First-principles data

Q: What does Stillinger-Weber (force field) give for CdHgZnSe3 (space group Imm2)?
A: The K_0 is 57 GPa.

Task: estimate the PBEsol result for β-SiC (+1.5% equibiaxial strain in (111)).
Answer: hole conductivity effective mass (directional harmonic mean) 0.511 m_0
Experiment gives unstrained SiC (3C, F-43m) a hole mass of 0.45 m_e.

Task: estimate the LDA result for WMoSTe3 (space group P3m1, trigonal) (under uniaxial strain of +1% in the [11-20] direction).
Answer: hole conductivity effective mass (directional harmonic mean) 1.034 m_0

Q: What does PBEsol give for AuCl (space group P63mc)?
A: The average volume per atom is 21.8 Å³/atom.

Task: estimate the PBE result for ordered Mg0.5Cd0.5Se (space group P3m1, trigonal) (-0.75% equibiaxial strain in (11-20)).
Answer: theoretical band gap E_g 1.31 eV

Task: estimate the MACE-MPA-0 (machine-learned potential) result for Zn3S2Se (space group Imm2, orthorhombic) (-3% equibiaxial strain in (010)).
Answer: ΔE vs. the undeformed cell 15.31 meV/atom and ⟨σ_∥⟩ (tension positive) -3.875 GPa

Task: estimate the PBE+U result for Sr2CrVO6 (space group Fm-3m, cubic).
Answer: net magnetization 0.00 μB per atom

Q: What does PBE give for Cu (space group Im-3m)?
A: The average volume per atom is 12.1 Å³/atom.
When Cu (Fm-3m) is measured, the volume is 11.81 Å³/atom (diffraction).

Q: What does vdW-DF give for FeMn2Ni3 (space group P4mm, tetragonal)?
A: The average DOS within approximately ±0.2 eV of the Fermi level is 1.349 states/eV per atom, the spin polarisation of the electronic states near the Fermi level is 23.22 % and the maximum local spin moment is 2.120 Bohr magnetons.

Task: estimate the PBE result for CuAl2O4 (space group Fd-3m).
Answer: average volume per atom 9.7 Å³/atom
When it is measured, the volume is 9.40 Å³/atom (diffraction).

Task: estimate the PBE+U result for Cu5NiO4 (space group Pmn2_1, orthorhombic).
Answer: cell parameter a 9.963 Å, unit cell dimension b 5.270 Å and unit-cell parameter c 4.656 Å

Q: What does revPBE give for Mn2ZrTiO6 (space group R3) (-0.75% biaxial strain in the (0001) plane)?
A: The net magnetization is 0.00 μB per atom.

Q: What does AM05 give for Ca2TiZrO6 (space group P4/mmm, tetragonal) (at a pressure of 2 GPa)?
A: The theoretical direct gap E_g,dir is 2.461 eV.

Task: estimate the HSE06@PBE result for chalcopyrite BeSiN2.
Answer: theoretical direct gap E_g,dir 4.890 eV

Task: estimate the PBE result for Na4TaO4 (space group I4/m, tetragonal).
Answer: mass per unit volume 3.959 g/cm3, average nearest-neighbour interatomic distance 2.103 Å, cell parameter a 8.425 Å, unit-cell parameter c 3.981 Å and mean bond length between the Ta site and its 4 nearest neighbours 1.961 Å

Q: What does r²SCAN give for VMoN2 (space group P-6m2, hexagonal) (+2% equibiaxial strain in (0001))?
A: The average DOS within approximately ±0.2 eV of the Fermi level is 0.586 states/eV per atom, the ΔE vs. the undeformed cell is 14.91 meV/atom and the ⟨σ_∥⟩ (tension positive) is 12.50 GPa.

Q: What does LDA give for Ga2BP3 (space group Cc, monoclinic)?
A: The formation energy from the elements is -0.33 eV atom⁻¹.

Task: estimate the PET-OMAD-S (machine-learned potential) result for Ti4CoAlN2 (space group P-6m2, hexagonal) (under uniaxial strain of +1.5% in the [0001] direction).
Answer: average volume per atom 12.1 Å³/atom

Q: What does PBEsol give for Mg2LaTe3F (space group P-6m2, hexagonal) ((0001) biaxial strain, ε_∥ = +2.4%, ε_⊥ = 0) (remark: without LO-TO splitting)?
A: The highest phonon wavenumber at q = 0 (without LO–TO splitting) is 268 cm^-1.

Task: estimate the LDA result for zincite (ZnO) (+1.5% [11-20]/[0001] shear strain) (remark: without LO-TO splitting).
Answer: highest phonon wavenumber at q = 0 (without LO–TO splitting) 555 cm^-1
When ZnO (P63mc) is measured, the highest zone-centre phonon is 552 cm⁻¹ (the silent B1 mode, at 10 K, by inelastic neutron scattering, on a single crystal).

Q: What does PBE give for TiTaC2 (space group P4/mmm, tetragonal)?
A: The average volume per atom is 10.6 Å³/atom.

Task: estimate the PBEsol result for nitratine (NaNO3) (space group R-3c, rhombohedral) (+0.75% equibiaxial strain in (0001)).
Answer: average volume per atom 12.5 Å³/atom
When unstrained NaNO3 (R-3c) is measured, the volume is 12.28 Å³/atom (diffraction).

Task: estimate the r²SCAN0 result for rutile (TiO2) (-1.2% equibiaxial strain in (100)).
Answer: theoretical band gap E_g 4.45 eV
In the lab, unstrained TiO2 (rutile, P42/mnm) shows a band gap of 3.0 eV (bulk).

Q: What does LDA give for an ultrathin sheet of InS (uniaxial strain of -0.75% in the sheet plane, transverse to the shortest primitive vector)?
A: The electron affinity (EA) is 4.76 eV.